Simulation summary

When Rb₄PtPdC₄ (P3̄m1) (under biaxial strain of +3% in the (0001) plane, other dimensions fixed) is calculated with r2SCAN+rVV10, the calculated band gap is 1.30 eV.

When LiAgCu (Imma) is calculated with LDA (remark: doubtful: it includes the strain energy of another functional's geometry), the formation energy per atom is -0.01 eV per atom.

We ran HSE06@PBE on a 2D slab of WMoS₂Te₂ (ε_biax = +2% in plane) and found that its calculated band gap is 1.42 eV.

We ran PET-MAD-S 1.6 (machine-learned potential) on Ni₃Sn₂ (Pnma) (biaxial ε∥ = +2%, (001) plane) and found that its V/N is 15.2 Å³ per atom.

When TaGeSi (I4mm) (+2% uniaxial deformation along [110], cell otherwise fixed) is calculated with PBE, the N(EF) is 0.290 states/eV per atom, the mean Fermi speed is 7.628 10⁵ m/s, the strain energy per atom is 6.742 meV atom⁻¹ and the uniaxial stress (tension positive) is 6.901 GPa.

We ran PBEsol on Cd₃S₂Se (P2/m) and found that its smallest first-neighbour distance of cadmium is 2.689 Å and its longest Cd bond length in the first coordination shell is 2.801 Å.

When Ca₂TaSnO₆ (P4/mmm) is calculated with LDA, the lattice parameter a is 5.643 Å, the length of lattice vector c is 3.976 Å, the density ρ is 6.242 g/cm³, the mean nearest-neighbour (NN) spacing is 2.151 Å, the smallest first-neighbour distance of tantalum is 1.984 Å and the longest Ta bond length in the first coordination shell is 1.988 Å.

When AgIn (C2/m) (+1.5% biaxial strain in the (001) plane) is calculated with LDA, the V/N is 20.0 Å³ per atom.

We ran PBEsol on Pb₂ZrHfO₆ (Pm) and found that its V/N is 14.3 Å³ per atom.

When CdZnTe2 (Pmm2) (+1.5% biaxial strain in the (001) plane, other dimensions held) is calculated with PBEsol, the calculated band gap is 0.66 eV.

When ST12 Ge (+1.5% uniaxial deformation along [110], cell otherwise fixed) is calculated with HSE06 (remark: doubtful: the step to a band edge, which was taken from another method's bands, may not hold here), the calculated direct band gap is 0.616 eV.

Experimentally, InSb (F-43m) has a volume of 34.12 Å³/atom (diffraction). When InSb (Pmmn) is calculated with CHGNet 0.3.0 (machine-learned potential), the V/N is 29.4 Å³ per atom.

We ran PBE on PtNi₃ (Pmmm) (+1.6% uniaxial strain parallel to [010]) and found that its density of states within about 0.2 eV of the Fermi energy is 1.548 states/eV per atom, its spin polarisation of the electronic states near the Fermi level is -69.73 % and its max. atomic spin moment ms is 0.674 Bohr magnetons.

When NbW₂ (P3̄m1) is calculated with PBEsol, the ρ0λ within the basal plane is 7.815 10⁻¹⁶ Ω m² and the c-axis resistivity scaling figure of merit (ρ0λ) is 8.105 10⁻¹⁶ Ω m².

We ran PET-MAD-S 1.6 (machine-learned potential) on In3NPAs (Imm2) (remark: without LO-TO splitting) and found that its highest-frequency Γ mode without LO–TO splitting is 418 cm^-1.

We ran PET-OMat-S (machine-learned potential) on NiSe (P4₂/mmc) (-1.5% uniaxial strain parallel to [001]) and found that its lowest optical phonon frequency at Γ (imaginary shown as negative) is 129.5 cm^-1.

We ran PET-MAD-S 1.6 (machine-learned potential) on Sn2Ge2SeTe3 (Cm) (remark: without LO-TO splitting) and found that its highest-frequency Γ mode without LO–TO splitting is 161 cm^-1.

When HfTa₂C₃ (P3̄m1) (under biaxial strain of -3.6% in the (0001) plane, other dimensions fixed) is calculated with LDA (VWN), the density of states within about 0.2 eV of the Fermi energy is 0.276 states/eV per atom.

When La2MoO6 (P-31m) is calculated with PET-OMat-S (machine-learned potential) (remark: without LO-TO splitting), the highest-frequency Γ mode without LO–TO splitting is 716 cm^-1.

Measurements on PdTe2 (P-3m1) at ambient pressure find a volume of 23.90 Å³/atom (113 K, diffraction). When CdI2-type PdTe₂ (external pressure of 8 GPa) is calculated with CHGNet 0.3.0 (machine-learned potential), the V/N is 22.9 Å³ per atom.

We ran PBEsol on InGa₂BN₄ (Cm) (external pressure of 20 GPa) and found that its V/N is 9.9 Å³ per atom.

We ran PBE0@PBE on kesterite Ag₂ZnSiSe₄ (+1% uniaxial strain parallel to [100]) and found that its calculated band gap is 2.42 eV.

When AgIn4 (I4/mmm) is calculated with PBEsol, the density of states within about 0.2 eV of the Fermi energy is 0.397 states/eV per atom.

When tetragonal ZnF₂ (+3% uniaxial deformation along [001], cell otherwise fixed) is calculated with PBE+D3, the strain energy per atom is 5.531 meV atom⁻¹ and the uniaxial stress (tension positive) is 5.127 GPa.